Computed values

formula & space group & case & method & volume [Å³ per atom] & experiment \\
\hline
HfSiO4 & I41/amd & +3% biaxial strain in the (001) plane & r2SCAN meta-GGA & 11 & unstrained HfSiO4 (I41/amd): volume = 10.73 Å³/atom (diffraction) \\
CsRbCaThSe4 & P2/m & - & r2SCAN+rVV10 & 33 & - \\
1T-MnSe2 & P-3m1 & (0001) biaxial strain, ε = +2.25% & vdW-DF-cx & 20 & unstrained MnSe2 (Pa-3): volume = 22.02 Å³/atom (diffraction) \\
InScO3 & P63/mmc & - & WC & 13 & - \\
TiPt2Se5Te & Cm & at 6 GPa & BEEF-vdW & 22 & - \\
WP2 & C2/m & (100) biaxial strain, ε = -3% & r2SCAN meta-GGA & 14 & unstrained WP2 (C2/m): volume = 14.60 Å³/atom (diffraction) \\
AsF4 & P1 & at p = 1.5 GPa & HSE06+D3(BJ) & 13 & - \\
Ta8Si3C & P-3m1 & - & SevenNet-l3i5 (machine-learned potential) & 17 & - \\